Calculations on the Ta-Ru-Ni-Co compound Ta2Ru2NiCo3 [C2/m] with DFT-PBEsol yield a theoretical density of 13.13 g cm⁻³, a ⟨d_NN⟩ of 2.611 Å, a lattice constant a of 9.025 Å, a cell parameter along the b axis of 5.257 Å, a cell parameter along the c axis of 5.226 Å and an angle between the a and c axes of the conventional cell of 125.3 °. Calculations on GeSiS4 [I-4] with LAK (remark: doubtful: it includes the strain energy of another functional's geometry) yield an enthalpy of formation of -0.62 eV per atom. Calculations on Fe3NiB2 [Cmcm] (+1% biaxial strain in the (001) plane) with DFT-r2SCAN yield a total magnetic moment per atom of 1.21 μB per atom. With DFT (LDA), we obtain for ordered In0.4Ga0.6N [C2] (uniaxially strained by -3% along [010]) a calculated bandgap of 0.65 eV. As measured, In0.4Ga0.6N (alloy, P63mc) has a band gap of 2.05 eV (film, optical transmission). With PET-OMAD-S (machine-learned potential), we obtain for V2O5 [C2/m] a volume per atom of 12.8 Å^3/atom. Experiment gives V2O5 (C2/m) a volume of 12.42 Å³/atom (diffraction). Calculations on Na4PNF2 [P3m1] with PBE+D3(BJ) yield a calculated bandgap of 0.00 eV. Calculations on In4As3Sb [Amm2] (-1.5% biaxial strain in the (001) plane) with DFT-PBE yield a calculated bandgap of 0.00 eV. With revPBE, we obtain for Ba2FeTeO6 [Fm-3m] a total magnetic moment per atom of 0.42 μB per atom. Calculations on potassium lutetium silver antimonide (KLuAg8Sb4) [C2/m] (under an applied pressure of 4.5 GPa) with DFT-PBE yield a lattice constant a of 16.18 Å, a cell parameter along the b axis of 4.543 Å, a cell parameter along the c axis of 8.375 Å, a theoretical density of 8.740 g cm⁻³, a ⟨d_NN⟩ of 2.849 Å and a shortest K–neighbor distance in the first coordination shell of 3.209 Å. Calculations on β-Nb2N [P-31m] (biaxially strained by -1.2% in the (0001) plane) with DFT-PBEsol yield a volume per atom of 13.0 Å^3/atom. Calculations on BiSbTe3 [R3m] (biaxially strained by -2.25% in the (0001) plane) with PBE+D3(BJ) yield a lowest ω_opt(Γ) (< 0 if imaginary) of 46.43 1/cm. Calculations on lutetium yttrium oxide (LuYO3) [P3m1] with MACE-MPA-0 (machine-learned potential) yield a polycrystalline shear modulus in the Voigt-Reuss-Hill approximation of 49.01 GPa, an E_VRH of 133.0 GPa, an elastic constant C11 of 263.9 GPa, an elastic constant C12 of 148.4 GPa, an elastic constant C13 of 104.1 GPa and an elastic constant C33 of 191.9 GPa.